DFT results

Compound  Space group  System  Method  Remark  Result  measured
SnGeS2  -  sheet  DFT (PBE)  -  cell parameter a 3.858 Å; unit cell dimension b 4.414 Å; vertical distance between the top and bottom atoms 8.347 Å  -
TaSnSe4  P2/m  sheet, 1 layer  DFT-LDA  -  work function 5.56 eV  -
AlBNP(11-20) surface  P3m1, No. 156  thickness t = 4.8 Å  rev-vdW-DF2  -  theoretical smallest direct gap 1.596 eV  -
MnCoP  Pnma, No. 62  boron-on-phosphorus substitution, 25% B doping  DFT (PBEsol)  -  N(E) within ~0.4 eV of EF 0.687 states/eV per atom; electron spin polarization in an energy window around EF 0.75 %; net magnetic moment of the simulation cell (spin only) 11.17 μ_B; maximum local spin moment 2.496 μ_B  -
Ag6GaSn  P-6m2, No. 187  -  DFT (r2SCAN)  -  volume 17.9 Å^3/atom  -
ordered CdS0.5Se0.5  R3m, No. 160  -  DFT (PBE)  -  cell parameter a 4.287 Å; c lattice constant 21.04 Å  -
fluorite-type lutetium dihydride  Fm-3m, No. 225  -  DFT (r2SCAN)  -  cell parameter a 4.992 Å  a = 5.033 Å (cubic fluorite-type, powder)
In2GaN3  P3m1, No. 156  -  hybrid DFT (HSE06)  -  theoretical widest band gap in the vicinity of the Fermi level 1.036 eV; theoretical highest occupied to lowest unoccupied eigenvalue gap 1.036 eV  -
SnGeSi4  Imm2, No. 44  neutral silicon vacancy (next to 2 Ge and 2 Si), 30-atom supercell, elemental reference states  revPBE  doubtful: it includes the strain energy of another functional's geometry  defect formation energy 2.79 eV  -
Ba4ZrSn3P4Cl4  -  two-dimensional structure  DFT (PBEsol)  -  average nearest-neighbor distance 2.772 Å; vertical distance between the top and bottom atoms 5.054 Å; cell parameter a 8.588 Å; mean nearest-neighbour (NN) distance of tin for a coordination number of 3 2.813 Å; mean nearest-neighbour (NN) distance of zirconium for a coordination number of 3 2.467 Å  -
WMoCuAl5  P4/mmm, No. 123  -  optB88-vdW  -  N(E) within ~0.4 eV of EF 0.176 states/eV per atom  -
MnP-type CrP  Pnma  (100) surface, 5.3 Å film  DFT (PBEsol)  doubtful  average nearest-neighbor distance 2.298 Å; slab thickness between the outermost nuclei 4.424 Å; shortest interatomic distance 2.237 Å  -
NiAs-type PtSb  P63/mmc  Ag substituting for Pt, 1 in 16  PET-OMAD-S (machine-learned potential)  -  substitution energy E_sub 0.96 eV  -
Sc4InN5  I4/m  -  DFT (PBE)  -  bulk modulus K 190 GPa  -
AlGaSb2  P-4m2  -  DFT (PBEsol)  -  density 4.877 g/cm3; average nearest-neighbor distance 2.656 Å; mean nearest-neighbour (NN) distance of gallium for a coordination number of 4 2.653 Å; mean nearest-neighbour (NN) distance of aluminum for a coordination number of 4 2.666 Å  -
AgAuCu2Al8  C222, No. 21  -  DFT (PBE)  doubtful: the cell and its end members may not have kept one structure  mixing energy relative to AuCuAl4 and AgCuAl4 in the Cmme structure -3.964 meV atom⁻¹  -
ordered Sn0.25Ge0.75(11-20) surface  R3m, No. 160  d_slab = 6.3 Å, hydrogen termination  DFT (PBEsol)  -  E_vac − E_CBM 3.62 eV  -
ordered Ba1.5Sr0.5ScNbO6  P4mm, No. 99  -  DFT (PBE)  doubtful  hole effective mass mh* harmonically averaged over directions 1.592 mₑ  -
ordered PtS0.5SeTe0.5  P3m1, No. 156  -  PBE+D3(BJ)  -  G_VRH 45.17 GPa; VRH Young's modulus 112.7 GPa; C11 189.0 GPa; C12 62.61 GPa; C13 45.48 GPa; C33 71.23 GPa  -
Hg2STe  R3m  (11-20) surface, 8.8 Å film  DFT-LDA  doubtful: it includes the strain energy of another functional's geometry  E_surf 0.23 J/m^2  -
NbSiAs  P4/nmm, No. 129  indium-on-silicon substitution, 1 in every 8 substituted  DFT (PBEsol)  -  substitution energy E_sub 2.11 eV  -
ordered In0.6Al0.4P0.2As0.8  Cm, No. 8  neutral phosphorus on the arsenic site (next to 4 In), 30-atom supercell, elemental reference states  DFT-LDA  -  defect formation energy -0.09 eV  -
RbCdScN2  P-4m2, No. 115  -  DFT (PBE)  -  cell parameter a 4.033 Å; c lattice constant 6.715 Å  -
SiGe5N8  Pm  neutral N vacancy (site 3 of 8), 28-atom cell  DFT (PBE)  -  avg. 1NN radial relaxation around the defect (+ outward, − inward) -0.107 Å; displacement d_max of the most displaced host atom 0.141 Å  -
ordered ZnSe0.5S0.5(100) surface  Pmn21, No. 31  thickness t = 5.8 Å  PET-OMat-S+D3(BJ) (machine-learned potential)  -  E_surf 0.57 J/m^2  -
InGaAlAs3(11-20) surface  P3m1, No. 156  thickness t = 4.1 Å  HSE06@PBE  -  theoretical smallest direct gap 2.415 eV  -
ordered ZrSn0.5Si0.5O4(100) surface  I-4m2, No. 119  thickness t = 3.4 Å  HSE06@PBE  -  theoretical electronic band gap 4.08 eV  -
alpha-NaFeO2-type potassium bismuth disulfide(11-20) surface  -  thickness t = 10.2 Å  DFT (PBEsol)  -  theoretical smallest direct gap 1.197 eV  bulk KBiS2 (alloy, Fm-3m): band gap 1.23 eV (diffuse reflectance)
InGa2N3(100) surface  Cmc21, No. 36  thickness t = 9.9 Å  HSE06@PBE  -  ionization potential 6.85 eV  -
CsCl-type iron monoaluminide(110) surface  -  thickness t = 6.1 Å  DFT (PBE)  -  average nearest-neighbor distance 2.486 Å; slab thickness between the outermost nuclei 4.352 Å; shortest interatomic distance 2.472 Å  -
WSSe  Pm, No. 6  neutral selenium vacancy (site 4 of 4), 24-atom supercell, elemental reference states  rev-vdW-DF2  -  defect formation energy 2.71 eV  -
CuSnO2  P4mm, No. 99  two-dimensional structure, layer number N = 1  rev-vdW-DF2  -  E_form -0.90 eV atom⁻¹  -